Benchmark for CaFe4Sb12 (Im-3)

Lattice constant a
- calculated, DFT-PBEsol: 9.063 Å
- calculated, MS2: 9.125 Å
- calculated, DFT-PBE: 9.196 Å
- calculated, PBE0: 9.247 Å
- calculated, HSEsol: 9.13 Å
- calculated, DFT (LDA): 8.988 Å
- calculated, PBE+D3: 9.078 Å
- calculated, r2SCAN0: 9.317 Å
- calculated, optB88-vdW: 9.214 Å
- calculated, r2SCAN+D4: 9.156 Å
- calculated, DFT-r2SCAN: 9.161 Å
- calculated, DFT-HSE06: 9.27 Å
- calculated, rev-vdW-DF2: 9.161 Å
- calculated, r2SCAN+D3: 9.133 Å
- expt.: 9.162 Å (filled skutterudite)
- expt.: 9.156 Å (powder X-ray diffraction)
- expt.: 9.171 Å (skutterudite)

Bulk modulus
- calculated, DFT-r2SCAN: 73.4 GPa
- expt.: 87 GPa (filled skutterudite, 300 K, high-pressure synchrotron powder XRD)

Band gap
- calculated, DFT-r2SCAN: 0.00 eV
- calculated, RPBE: 0.00 eV
- calculated, DFT-PBE: 0.00 eV
- calculated, WC: 0.00 eV
- calculated, DFT-PBEsol: 0.00 eV
- expt.: 0 eV (filled skutterudite, a metal, no gap)